Simulation summary

DFT-r2SCAN gives AlPb2Ir3 in P4/mmm (at the lattice parameters of Ir3Ga2Al) a softest optical mode frequency at q = 0 (negative if unstable) of 89.60 cm⁻¹. SevenNet-l3i5 (machine-learned potential) gives La2N in P-3m1 (remark: doubtful: it relaxed to a cell whose proportions differ from the given one's by over 8%; without LO-TO splitting) an ω_max(Γ) of 229 cm⁻¹. Measurements on Al2GaN3 (alloy, P63mc) find a refractive index of 2.176 (film, in the basal plane, prism coupling at 632.8 nm). HSE06+BSE gives Al2GaN3 in Immm (under 2 GPa) a n_BSE(589 nm) of 2.430. LAK gives MoRuAu in I4mm a ΔEf of 0.24 eV atom⁻¹. DFT-PBEsol gives AlScPAs in R3m (biaxial ε∥ = +0.5%, (11-20) plane) (remark: without LO-TO splitting) an ω_max(Γ) of 412 cm⁻¹. r2SCAN+D3(BJ) predicts that zinc hexafluorostannate in R-3 (biaxial ε∥ = -1.5%, (0001) plane) has a ⟨ε∞⟩ of 2.277, an isotropically averaged refractive index n(λ → ∞) of 1.509 and a birefringence n∥ − n⊥ relative to the optic axis of 0.016. DFT-r2SCAN predicts that NiPdHf in I4mm has an in-plane ρ0 × λ (⊥ c) of 8.625 10⁻¹⁶ Ω m² and a bulk resistivity × MFP, c direction of 18.52 10⁻¹⁶ Ω m². r2SCAN+D3(BJ) predicts that GaAl4CuO8 in R3m has a cell volume per atom of 9.3 Å³ per atom.